A neutral vacancy on the F sublattice (3-fold site) in β-BiF3 (simulation box of 32 atoms) was studied in HISS, where its computed largest spacing between adjacent energy levels near the Fermi level equals 3.359 eV, its computed E_LUMO − E_HOMO equals 1.723 eV, its net spin magnetization integrated over the cell equals 1 Bohr magnetons and its maximum local spin moment equals 0.184 Bohr magnetons.

A neutral native Pb interstitial in PbHgZn2Te4 [Pmm2] (32-atom supercell, elemental reference states) was studied in DFT (PBEsol), where its formation enthalpy equals 1.05 eV.

Mg2CdZn2Se5 [Imm2] was studied in HISS, where its electron effective mass m* equals 0.17 m0.

Within DFT (PBEsol), ScO2 [C2/m] is found to have a computed direct gap Eg,dir of 3.544 eV.

A neutral Bi-on-Tl antisite defect (site 1 of 2) in ScTl2BiSe4 [P2/m] (32-atom supercell, elemental reference states) was studied in DFT (LDA) (remark: doubtful: it includes the strain energy of another functional's geometry), where its formation enthalpy equals 1.52 eV.

A Pb atom occupying a Bi lattice site in a sheet of SiBiTe3 (substitution level 1/6) was studied in DFT (LDA), where its work function equals 5.42 eV.

Within vdW-DF3-opt2, the (010) surface of ScHfAu4 [C2/m] (thickness t = 8.8 Å) is found to have a work function of 4.38 eV.

The (0001) surface of Fe3Pt [R-3m] (3.4 Å film) was studied in hybrid DFT (HSE06), where its total magnetic moment per atom equals 2.45 μB per atom.

Ti8TaWCo6 [I4/mmm] was studied in MACE-MPA-0 (machine-learned potential), where its GH equals 42.36 GPa, its VRH-averaged elastic modulus E equals 117.0 GPa, its Γ-point frequency of the computational cell's topmost phonon branch equals 297.2 cm⁻¹, its alloy formation enthalpy from the P4/mmm parent compounds Ti4WCo3 and Ti4TaCo3 equals 7.785 meV/atom, its polycrystalline Poisson's ratio ν (Hill average) equals 0.381 and its longitudinal sound velocity vl (polycrystalline) equals 5.204 km s⁻¹.

Within DFT (r2SCAN), U2O2Te [I4/mmm] is found to have a maximum local spin moment of 2.273 Bohr magnetons.

Within DFT (r2SCAN), alpha-NiS [P63/mmc] is found to have a volume per atom of 13.1 Å^3/atom. As measured, it has a volume of 13.71 Å³/atom (300 K, diffraction).

Within BLYP, the (110) surface of Si2C [I41/amd] (thickness t = 5.7 Å) is found to have a DOS within ~0.2 eV of EF of 0.401 states/eV per atom.

The (001) surface of CsInBr3 [P-1] (thickness t = 8.7 Å) was studied in hybrid DFT (HSE06), where its ionization potential equals 6.26 eV.

A Sn atom occupying a Ti lattice site (site 1 of 4) in HfTi4NbN6 [P3m1] (substitution level 1/16) was studied in DFT (PBEsol), where its cell parameter a equals 3.044 Å, its unit-cell parameter c equals 14.95 Å, its doped-site bond distance d_avg, averaged over the 6 nearest neighbours equals 2.154 Å and its relative change in mean atomic volume equals 1.402 %.

Within DFT (r2SCAN), an Au atom occupying a Cu lattice site (site 3 of 4) in Rh2PdCu9 [P4/mmm] (substitution level 1/36) is found to have a DOS within ~0.4 eV of EF of 0.675 states/eV per atom.

The (10-11) surface of CoCu [R-3m] (thickness t = 4.3 Å) was studied in DFT (PBEsol), where its mean distance to the closest neighbouring atom equals 2.385 Å, its z_max − z_min of the slab's atomic positions equals 3.488 Å and its shortest nearest-neighbor distance equals 2.342 Å.

Within r2SCAN+rVV10, the (10-10) surface of V2Fe [P-3m1] (thickness t = 14.0 Å) is found to have a work function of 4.12 eV.

A neutral Zr-on-Hf antisite defect in Hf2ZrC2N [P-3m1] (simulation box of 24 atoms) was studied in DFT (PBEsol), where its DOS within ~0.4 eV of EF equals 0.170 states/eV per atom.

The (001) surface of Ca2AgN [Cmcm] (7.3 Å film) was studied in DFT (r2SCAN), where its computed Eg equals 0.00 eV.

Within DFT (r2SCAN), a neutral Cu interstitial in Mg3Zn4S5Se2 [R3m] (42-atom cell) is found to have a maximum displacement of a host atom from its unrelaxed position of 0.326 Å.

The (10-11) surface of Sc4S [R-3m] (thickness t = 11.7 Å) was studied in r2SCAN-L (remark: doubtful: it includes the strain energy of another functional's geometry), where its surface formation energy equals 1.14 J m⁻².

I substituting for Te in ZrInTe [P4/nmm] (1 in 8) was studied in DFT (r2SCAN), where its DOS within ~0.4 eV of EF equals 0.468 states/eV per atom.

The (001) surface of FeTi2O5 [Cmcm] (thickness t = 15.0 Å) was studied in hybrid DFT (HSE06), where its maximum local spin moment equals 3.554 Bohr magnetons.

The (010) surface of Rb2Pd3S4 [Fddd] (thickness t = 8.0 Å) was studied in r2SCAN+rVV10 (remark: doubtful: it includes the strain energy of another functional's geometry), where its surface formation energy equals 1.00 J m⁻².